Simulation summary

compound	space group	system	measured	theory	remark	result
Sr<sub>2</sub>MnReO<sub>6</sub>	No. 225	P = 4 GPa	-	MACE-MPA-0 (machine-learned potential)	-	mean atomic volume 13.0 Å³/atom
K<sub>4</sub>Cu<sub>2</sub>AsSb	No. 38	uniaxial strain ∥ [100]: -2%	-	r2SCAN meta-GGA	-	calculated lowest direct bandgap 1.432 eV
ScCu<sub>3</sub>AlO<sub>6</sub>	No. 160	-	-	DFT (PBEsol)	-	average DOS within approximately ±0.4 eV of the Fermi level 0.633 states/eV per atom; spin polarisation in the vicinity of the Fermi level -43.20 %; largest single-site spin moment (m<sub>max</sub>) 0.572 μB
Mn<sub>2</sub>Pd<sub>3</sub>Ni	No. 12	uniaxial strain ∥ [010]: -0.8%	-	DFT (PBEsol)	-	net spin moment 1.51 μ_B/atom
Ge<sub>2</sub>SnSSe<sub>5</sub>	No. 8	at the lattice parameters of Hf<sub>2</sub>SnSSe<sub>5</sub>	-	DFT-LDA	-	calculated lowest direct bandgap 0.429 eV
Mg4S2I3Br	Cm	on the lattice of Mg4Se2I3Br	-	r2SCAN+D3(BJ)	-	m<sub>h</sub>* (harmonic average over directions) 0.621 m₀; Hill-averaged shear modulus G<sub>H</sub> 11.79 GPa; Young's modulus E in the Hill approximation 28.96 GPa; ν<sub>VRH</sub> 0.229
C5H5ClIAs	P21/m	-	-	rVV10	without LO-TO splitting	highest-frequency Γ mode without LO–TO splitting 3101 cm^-1
4H-tin(IV) sulfide	-	-	band gap = 2.22 eV (4-layer polytype, optical absorption)	DD-r2SCANH	-	calculated bandgap energy 2.52 eV
C4O2Se4	P21/c	-	-	r2SCAN+D3(BJ)	-	calculated lowest direct bandgap 2.738 eV
Mg3HgZnSe5	R3m	-	-	r2SCAN meta-GGA	-	mean atomic volume 26.2 Å³/atom
Al4CO4	Cmc21	+2% biaxial strain in the (001) plane	-	r2SCAN meta-GGA	doubtful: two programs disagree under PBEsol	total energy per atom referenced to zero strain 7.624 meV/atom
Fe<sub>3</sub>Cu<sub>4</sub>	No. 146	-	-	MACE-MPA-0 (machine-learned potential)	-	bulk modulus K 135 GPa
Sc<sub>2</sub>V<sub>2</sub>SiGe	No. 107	-	-	PET-OMat-S (machine-learned potential)	-	bulk modulus K 111 GPa
Ti2RuNiP2	I-42d	-	-	TASK	-	calculated lowest direct bandgap 0.885 eV
delafossite PdCoO2	R-3m	+1.2% shear strain between [1-100] and [0001]	-	PBEsol+DMFT	-	maximum PM-phase persistent d-shell moment 0.076 μB; maximum instantaneous local moment of a d shell 1.038 μB; quasiparticle mass enhancement 1/Z 1.233
Sn3S	Pmm2	+2% biaxial strain in the (001) plane	-	HSE06 hybrid DFT	-	calculated bandgap energy 0.00 eV